Simulation summary

Q: What does HSE06 give for orthorhombic AlB₂P₂As (space group Imm2) (at 2.5 GPa)?
A: The calculated smallest direct gap is 1.001 eV.

Q: What does r2SCAN+SOC give for monoclinic GaAlAs₂ (gallium aluminum arsenide) (space group Cm)?
A: The calculated smallest direct gap is 1.298 eV.

Q: What does PET-OMat-S+D3(BJ) (machine-learned potential) give for B4PAsSb2 (space group R3m)?
A: The VRH shear modulus G is 98.51 GPa, the Young's modulus (Voigt–Reuss–Hill average) is 232.3 GPa, the elastic stiffness c11 is 258.3 GPa, the elastic stiffness c12 is 56.91 GPa, the elastic stiffness c13 is 41.23 GPa and the elastic stiffness c33 is 291.9 GPa.

Task: estimate the HISS result for tetragonal TiTaGe (titanium tantalum germanide) (space group P4/nmm).
Answer: cell volume per atom 16.8 Å³/atom

Task: estimate the OFR2 result for orthorhombic Sc₃P₂Se (space group Immm) (on the lattice of Sc3As2Se).
Answer: calculated band-gap energy 0.00 eV

Q: What does AM05 give for cubic NbCoSi (niobium cobalt silicide) (space group F-43m) (remark: without LO-TO splitting)?
A: The top zone-centre optical mode is 342 cm-1.

Task: estimate the HSE06 result for trigonal HfMoSi₂C₄ (space group P3m1) (remark: doubtful: the average over energy may be far from the value at the Fermi level itself, and can even change the other way).
Answer: density of states within about 0.2 eV of the Fermi energy 0.263 states/eV per atom

Task: estimate the r2SCAN result for monoclinic CaLa₃Cd₄Si₄ (calcium lanthanum cadmium silicide) (space group C2/m).
Answer: mean interatomic distance between lanthanum and its 12 nearest neighbouring atoms 3.361 Å and mean interatomic distance between calcium and its 12 nearest neighbouring atoms 3.367 Å

Task: estimate the PBEsol result for tetragonal Co₂AgSi₂ (cobalt silver silicide) (space group P4/mbm) (on the lattice of Co2CuSi2).
Answer: electrical resistivity at 300 K 10.6 uOhm cm

Q: What does TASK give for tetragonal Pt₄Pd₃Si (platinum palladium silicide) (space group I4/mmm)?
A: The density of states within about 0.2 eV of the Fermi energy is 0.927 states/eV per atom.

Q: What does PBEsol give for tetragonal Pt₃CuAl₂ intermetallic (space group P4/mmm) (on the lattice of Rh3CuAl2)?
A: The ρ × λ parallel to the c axis is 9.546 10⁻¹⁶ Ω m².

Task: estimate the PBEsol result for tetragonal HfTiN₂S (space group I4mm) (-0.5% biaxial strain in the (001) plane).
Answer: cell volume per atom 17.9 Å³/atom

Q: What does PET-OMat-S (machine-learned potential) give for rhombohedral HfTa₂MoO₆ (hafnium tantalum molybdenum oxide) (space group R3)?
A: The frequency of the lowest Γ-point optical mode (negative values denote imaginary frequencies) is 56.61 cm-1.

Q: What does HSE12s give for cubic CsRb₂As (cesium rubidium arsenide) (space group Fm-3m)?
A: The compression modulus is 16 GPa.

Task: estimate the PBEsol result for monoclinic CaAs₂ (calcium arsenide) (space group P2₁/m).
Answer: cell volume per atom 22.0 Å³/atom

Q: What does LDA give for cubic VZn₇ intermetallic (space group Fm-3m)?
A: The cell volume per atom is 12.9 Å³/atom.

Q: What does r2SCAN+SOC give for Ba2Sc2O5 (space group C2/m)?
A: The calculated smallest direct gap is 4.346 eV.

Q: What does HSE12s+SOC give for Cu2ZnIn2Se4S (space group Cm)?
A: The calculated smallest direct gap is 1.224 eV.

Task: estimate the SOGGA11 result for orthorhombic Si₂GeSn (space group Pmm2).
Answer: density of states within about 0.2 eV of the Fermi energy 0.193 states/eV per atom

Q: What does LDA give for Rh2ZnIn (space group P4/mmm) (+2% biaxial strain in the (110) plane) (remark: without LO-TO splitting)?
A: The top zone-centre optical mode is 219 cm-1.

Task: estimate the PBEsol result for tetragonal Hf₄PdHg intermetallic (space group P4/mmm).
Answer: compression modulus 135 GPa

Measurements on PtB (P63/mmc) find a volume of 9.91 Å³/atom (diffraction).
Task: estimate the r2SCAN+rVV10 result for monoclinic platinum monoboride (space group C2/m).
Answer: cell volume per atom 11.5 Å³/atom

Q: What does PBEsol give for Ag2ZnSiSeS3 (space group P1)?
A: The calculated band-gap energy is 1.37 eV.

Task: estimate the r2SCAN+D3(BJ) result for tetragonal Sr₂CdO₂ClBr (space group I4mm).
Answer: effective mass of electrons 0.33 mₑ